crystal; symmetry; system; experiment; method; remark; ionisation energy [eV]
SnSiO4; Cmmm; (010) surface, 9.8 Å film; -; PBE0@PBE; -; 8.73
(112̄0) trigonal LuYO₃ surface; P3m1, trigonal; 7.3 Å film; -; DFT-PBE; -; 4.43
cuprite (copper(I) oxide); -; (111) facet, 4.9 Å film; ionisation energy = 5.78 eV ((111) face, 90 K, 6 eV laser photoemission); hybrid DFT (HSE06); -; 5.98
(112̄0) trigonal ordered Mg₀.₅Cd₀.₅S surface; P3m1, trigonal; 8.2 Å film; -; PBE0@PBE; -; 7.43
akimotoite (MgSiO3); R-3; (11-20) surface, 4.8 Å film; -; DFT-PBE; -; 6.64
(100) tetragonal GaCu₂BSe₄ surface; I4̄, tetragonal; 10.8 Å film; -; HSE03; -; 5.71
(001) rutile vanadium dioxide surface; -; 7.0 Å film; -; PBE+U; doubtful; 5.51
Cu4OSe; P-43m; (110) surface, 9.9 Å film; -; r2SCAN+rVV10; -; 5.15